Compound	Space group	Case	Method	Remark	Volume [Å3/atom]	lab value
CsRbSnI6	P4/nmm	-	PBEsol	-	42.3	-
Cu3Fe2Co	Pm	at 6 GPa	EAM (force field)	doubtful	11.3	-
AgBC4N4	P-43m	-	SevenNet-0 (machine-learned potential)	-	19.5	-
ordered Cd0.2Hg0.4Zn0.4Te	R3m	-	MACE-MPA-0+D3(BJ) (machine-learned potential)	-	32.5	-
Pb3Nb2TiO9	P-3m1	-	r2SCAN	-	13.0	-
Ni7GaAs2	I4/mmm	-	MS-B86bl	-	12.3	-
C14H16Cu2N8S4	P-1	at 1 GPa	HSE06+D3(BJ)	-	10.2	C14H16Cu2N8S4 (P-1) at ambient pressure: volume = 11.05 Å³/atom (100 K, diffraction)
TaIr2Co	Ama2	-	rMS-RPBEl	-	13.8	-
ordered Pd4Se0.5S0.5	P-4	-0.8% uniaxial strain along [100]	r2SCAN	-	15.4	-
LaGa2	P6/mmm	+1% uniaxial strain along [1-100]	SG4	-	23.2	unstrained LaGa2 (P6/mmm): volume = 23.71 Å³/atom (diffraction)
Ti2Mo2Ru	I4/mmm	+2.4% uniaxial strain along [100]	TPSS	-	15.3	-
ordered Hf0.25Ti0.75Se2	C2/m	+0.75% biaxial strain in the (001) plane	r2SCAN	-	22.9	-
Pt5Cu	P4/mmm	-	vdW-DF-cx	-	14.6	-
zinc-blende AlN	-	-	PET-MAD-S 1.6 (machine-learned potential)	-	10.4	AlN (P63mc): volume = 10.43 Å³/atom (diffraction)
In2AlN2As	P3m1	-1% biaxial strain in the (0001) plane	r2SCAN	-	17.3	-
Hg3BiI3	Pm	-3% uniaxial strain along [010]	WC	-	38.7	-
CoNi4Al5	P3m1	-	MACE-MPA-0 (machine-learned potential)	-	12.8	-
NaBiS2	R3m	-	PBEsol	-	23.9	-
AgGaTe2	I-42d	-	r2SCAN	-	30.6	volume = 29.51 Å³/atom (diffraction)
Ga3AlBP5	R3m	-	PBEsol	-	18.5	-
In2GaTeSe2	Cm	-2% uniaxial strain along [100]	r²SCAN+D3(BJ)	-	29.6	-
Ba2SrGaO	P4/mmm	-	LAK	-	31.7	-
ordered Si0.75Sn0.25	Fm-3m	-	r²SCAN-L	-	18.4	-
rock-salt CdS	Fm-3m	-	r2SCAN	-	20.3	CdS (F-43m): volume = 24.81 Å³/atom (diffraction)
Sr4BiSbBr2	P21/m	-	HSE06	-	37.9	-
HfCr3Al2C2	P3m1	-	TM	-	12.1	-
Mo2W2PdPt7	Pmm2	-0.75% biaxial strain in the (001) plane	r2SCAN	-	15.0	-
ordered Ga0.5Al0.5P	P-4m2	at 2 GPa	SCAN	-	19.9	-
MgTe	P63/mmc	at 4 GPa	AM05	-	29.5	MgTe (P63mc) at ambient pressure: volume = 32.42 Å³/atom (diffraction)
Rb2Cu2TiS4	P42/mcm	+0.5% biaxial strain in the (001) plane	PBEsol	-	22.4	unstrained Rb2Cu2TiS4 (P42/mcm): volume = 22.95 Å³/atom (153 K, diffraction)
Ni3Si4	C2/m	-	PBEsol	-	12.4	-
LuNiIn2	Cmcm	+1.2% biaxial strain in the (001) plane	PET-MAD-S 1.6 (machine-learned potential)	-	19.8	-